BaCa4Bi2O2 (Pmm2) | HSE06 | cell volume per atom: 26.4 Å³/atom
Au2InAlS2Se2 (C2) | OFR2 | cell volume per atom: 24.1 Å³/atom
Hf2TiTe6 (C2/m) | rev-vdW-DF2 | cell volume per atom: 29.9 Å³/atom
CsRbPdH4 (Pmmm) | r2SCAN | cell volume per atom: 22.7 Å³/atom
ZrPtS3Te (P3m1), under biaxial strain of +0.5% in the (0001) plane | LDA | cell volume per atom: 21.2 Å³/atom
KAuSe2 (P4/mbm) | optB88-vdW | cell volume per atom: 27.4 Å³/atom [experimental value: volume 27.16 Å³/atom (diffraction)]
3R-tungsten disulphide | PET-OMat-S+D3(BJ) (machine-learned potential) | cell volume per atom: 17.6 Å³/atom [experimental value: volume 17.74 Å³/atom (diffraction)]
CuSn4 (Ccce) | PET-MAD-S 1.6 (machine-learned potential) (remark: doubtful) | cell volume per atom: 24.9 Å³/atom
In5As2Sb3 (R3m) | PBEsol | cell volume per atom: 32.0 Å³/atom
zirconium(IV) chloride (I-42m), under 2 GPa | HSE06+D3 | cell volume per atom: 28.2 Å³/atom [experimental value: ZrCl4 (P2/c) at ambient pressure: volume 27.82 Å³/atom (diffraction)]
Pb3Sn2Se2Te3 (R3m) | PBEsol | cell volume per atom: 30.4 Å³/atom
LaBiO4 (C2/c) | HSE06 | cell volume per atom: 14.7 Å³/atom
zinc-blende ZnS, under biaxial strain of +0.8% in the (110) plane | r2SCAN | cell volume per atom: 19.8 Å³/atom [experimental value: unstrained ZnS (F-43m): volume 19.84 Å³/atom (diffraction)]
inverse spinel ferrosoferric oxide, +3% [001] uniaxial strain | SevenNet-0 (machine-learned potential) | cell volume per atom: 11.3 Å³/atom [experimental value: unstrained Fe3O4 (Fd-3m): volume 10.56 Å³/atom (diffraction)]
Ti3Pd (Pm-3n) | EAM (force field) | cell volume per atom: 17.6 Å³/atom
PbZnSeTe (P3m1) | BLYP | cell volume per atom: 35.6 Å³/atom
TaCo2Ru (P4/mmm) | HSE06 | cell volume per atom: 12.5 Å³/atom
Mg2PtSn (P63/mmc) | r2SCAN | cell volume per atom: 19.5 Å³/atom
Al2PSb (Pmc2_1) | PBEsol | cell volume per atom: 24.5 Å³/atom
LuCoPO (P4/nmm), under biaxial strain of +0.75% in the (001) plane | PBEsol | cell volume per atom: 13.5 Å³/atom
Sc3Au2Cu (P4/mmm) | r2SCAN | cell volume per atom: 18.6 Å³/atom
Y3AsTe2 (P-3m1) | LDA | cell volume per atom: 26.0 Å³/atom
TaNbMo4 (P-3m1) | r²SCAN+SOC | cell volume per atom: 16.3 Å³/atom
CdBe6S7 (R3m) | r2SCAN | cell volume per atom: 15.8 Å³/atom